First-principles data

triclinic LiTaO3 [P-1], S on the O site (site 2 of 3), 1 in 18 by HSE => calculated widest gap in the density of states around EF 4.716 eV, calculated energy gap between occupied and unoccupied states 4.716 eV [measured: undoped LiTaO3 (R3c): band gap = 4.71 eV (UV absorption edge)]
monoclinic Hf4SiC2 [P21/m] by DFT-LDA => density of states N(E) averaged over approximately EF ± 0.4 eV 0.417 states/eV per atom
tetragonal SrTiO3, vanadium on the Sr site, 1 in 8 by GGA-PBEsol => total magnetic moment per cell 3 μB
triclinic Ti5V3O16 [P1] by HSE12s => net magnetization 0.1 μB per atom
orthorhombic BaPtBi3 [Pmn21], (010) facet, 6.5 Å film by HSE => density of states N(E) averaged over approximately EF ± 0.2 eV 0.620 states/eV per atom
CuFeCoGe2 [P2/c], Ni substituting for Cu, 1 in 6 by HSE => substitutional energy -0.4 eV
hexagonal Ba4SrGaAl5 [P-6m2], In on the Ga site, 1 in 4 by HSE => substitutional energy -0.5 eV
trigonal Pt2AgTe3 [P-3m1], (0001) facet, 5.2 Å film by HSE => calculated minimum direct band gap 1.398 eV
Mo3VS6Se2 [Cm], neutral Mo vacancy (next to 2 S and 4 Se), 24-atom cell, from the pure elements by r2SCAN+D3(BJ) (remark: doubtful: the cell, or its vacuum, may be too small for this result) => defect formation enthalpy ΔHf 5.6 eV
AuAg2In [I4/mmm], Mg substituting for Ag, 1 in 18 by HSE (remark: doubtful) => substitutional energy -0.6 eV
LaZnHfAs3 [P21/m], neutral Zn-on-As antisite (next to 1 Hf, 2 La and 3 Zn), 24-atom cell, from the pure elements by OFR2 (remark: doubtful: it includes the strain energy of another functional's geometry) => defect formation enthalpy ΔHf 2.3 eV
hexagonal Zr2TiAl3 [P63/mmc] by GGA-PBEsol => formation enthalpy -0.4 eV per atom
monoclinic K2IrBr6 [C2/m], (001) facet, 5.9 Å film by DFT-LDA => density of states N(E) averaged over approximately EF ± 0.2 eV 0.877 states/eV per atom, spin polarization ratio near the Fermi energy -47.90 %, largest atomic spin magnetic moment 0.487 μB
trigonal ZrP2O6F2 [P-3m1] by r2SCAN-L (remark: doubtful: it includes the strain energy of another functional's geometry) => formation enthalpy -2.8 eV per atom
MnAu2Ga [Fm-3m] by PET-OMat-S (machine-learned potential) => bulk elastic modulus 106 GPa
monoclinic YS2 [C2/m], Zr on the Y site, 1 in 8 by r²SCAN => total magnetic moment per cell 1 μB, largest atomic spin magnetic moment 0.471 μB
orthorhombic AgGaO2 [Pna21] by r²SCAN (remark: doubtful: the cell may not be fully relaxed) => unit-cell edge length a 5.518 angstrom, unit-cell edge length c 5.518 angstrom [measured: a = 5.562, b = 7.147, c = 5.469 Å (293 K, diffraction, on the paper's own axes)]
RbRuF6 [R-3m], (11-20) surface, 11.7 Å film by HSE => net magnetization 0.4 μB per atom
Ga6P3AsSb2 [P3m1], neutral Ga vacancy (site 4 of 6), 36-atom cell, from the pure elements by r²SCAN (remark: doubtful) => defect formation enthalpy ΔHf 4.0 eV
tetragonal BaIr2Sn2 [I4/mmm] by TM (remark: doubtful: it includes the strain energy of another functional's geometry) => formation enthalpy -0.4 eV per atom
rhombohedral PtPdNi2 [R-3m] by WC => net magnetization 0.5 μB per atom
cubic BaFeO3 [Pm-3m] by r2SCAN+rVV10 => density of states N(E) averaged over approximately EF ± 0.4 eV 0.156 states/eV per atom, largest atomic spin magnetic moment 3.364 μB
tetragonal Ga2Te5 [I4/m], Pt on the Te site (4-fold site), 1 in 20 by r²SCAN => substitutional energy -0.3 eV
Hf5ZrCu10 [I4mm] by SOGGA => density of states N(E) averaged over approximately EF ± 0.4 eV 0.577 states/eV per atom
Ta2TiSiC4 [P3m1] by r²SCAN => formation enthalpy -0.2 eV per atom
orthorhombic MgCd2CuO4 [Cmmm] by r²SCAN => largest atomic spin magnetic moment 0.634 μB
hexagonal BaCu2Al [P63/mmc], (10-10) facet, 7.4 Å film by r2SCAN+SOC => work function φ 3.0 eV
tetragonal LaScGa2 [P4/mmm] by GGA-PBEsol => elastic tensor component C33 117.6 GPa, elastic tensor component C44 56.30 GPa, Voigt-Reuss-Hill Poisson ratio ν_VRH 0.284
triclinic InGaB2As4 [P1] by HSE => unit-cell edge length a 3.707 angstrom, lattice parameter b 6.439 angstrom, unit-cell edge length c 6.682 angstrom, volumetric mass density 5.566 g/cm^3, mean NN distance 2.200 angstrom, shortest interatomic distance 2.078 angstrom
monoclinic WSi7C8 [Pm], N on the C site (site 2 of 8), 1 in 16 by rVV10 (remark: doubtful: it includes the strain energy of another functional's geometry) => substitutional energy -0.3 eV
monoclinic Sr2Na4SeS3 [Cm] by DD-r2SCANH => calculated band gap Eg 4.7 eV
tetragonal Sc4TiIr5 [P4/mmm] by PET-OMAD-S (machine-learned potential) => bulk elastic modulus 172 GPa